Computed values

At the r²SCAN level, silicon on a lattice site (11-fold site) in ω-Ti (1 out of 36) shows a lattice constant a of 4.556 Å, a lattice constant c of 2.817 Å, an average bond length at the dopant site (11 nearest neighbors) of 2.813 Å and a volumetric strain based on volume per atom of -0.772 %.

At the r2SCAN+SOC level, Mg₂Rh intermetallic (P-62m) shows a D(E) averaged from about 0.4 eV below to about 0.4 eV above E_F of 0.327 states/eV per atom.

At the r2SCAN+SOC level, a neutral Bi vacancy (12-fold site) in La7Bi3N2 (I4/mmm) (24-atom cell, from the pure elements) (remark: doubtful: it includes the strain energy of another functional's geometry) shows an energy of formation of 4.15 eV.

At the PBEsol level, cobalt gallium germanide (CoGaGe) (F-43m) (remark: without LO-TO splitting) shows a highest Γ-point phonon frequency of 227 cm⁻¹.

According to PBEsol, a (110)-oriented surface of V₅Mo₄Rh intermetallic (P4/mmm) (film thickness 8.6 Å) has a surface energy per unit area of 2.85 J m-2.

At the optB86b-vdW level, a Pb₂SnSeTe₂(11-20) slab (P3m1) (film thickness 8.9 Å) shows a theoretical lowest direct band-gap energy E_dir of 1.019 eV.

According to PBEsol, the neutral lithium interstitial in Se (P2₁2₁2₁) (supercell size: 32 atoms) has a total spin magnetic moment of the cell of 1 μ_B and a largest single-site spin moment (m_max) of 0.351 μ_B.

At the PBEsol level, the (010) surface of AgZnGaTe3 (Cm) (8.7 Å film) shows a VBM depth below vacuum of 5.08 eV.

According to LDA+U, scandium sodium niobium oxide (ScNaNb₂O₇) (C2) (remark: doubtful) has a directionally averaged hole effective mass (harmonic mean) of 3.032 m_0.

At the PBEsol+DMFT level, iron nickel boride (FeNiB) (Pmma) shows a max. long-lived d moment (PM state) of 1.618 μ_B and a max. d-shell μ_inst of 2.237 μ_B.

At the PBEsol level, MgY₂Ag intermetallic (P4/mmm) shows a stiffness matrix element C13 of 40.73 GPa, a stiffness matrix element C33 of 68.43 GPa, a stiffness matrix element C44 of 35.71 GPa, a ν_H of 0.280, a longitudinal wave speed c_L in a polycrystal of 4.193 km s⁻¹ and a S-wave velocity of the polycrystalline material of 2.317 km s⁻¹.

Experiment gives SrIrO3 (Pnma) a = 5.56, b = 5.58, c = 7.89 Å (orthorhombic perovskite, Pbnm setting, on the paper's own axes). At the r²SCAN level, perovskite SrIrO3 (Pnma) shows a lattice constant a of 5.608 Å, a b lattice parameter of 7.866 Å, a lattice constant c of 5.566 Å, a calculated density of 8.868 g cm⁻³, an average nearest-neighbor distance ⟨d_NN⟩ of 2.099 Å and a shortest interatomic contact of 2.013 Å.

At the HSE06 level, the (100) surface of CaMg2Cu2 (I4/mmm) (8.3 Å film) shows a theoretical bandgap energy of 0.00 eV.

At the r2SCAN+D4 level, a neutral Cd vacancy (next to 1 O) in Cd2OS (P3m1) (36-atom cell, from the pure elements) shows an energy of formation of 3.73 eV.

At the r2SCAN+SOC level, a neutral Mo vacancy in Ti2MoAl5 (P4/mmm) (32-atom cell, from the pure elements) shows an energy of formation of 0.83 eV.

According to r²SCAN, MgHg2ZnS4 (P3m1) has a formation energy from the elements of -0.75 eV atom⁻¹.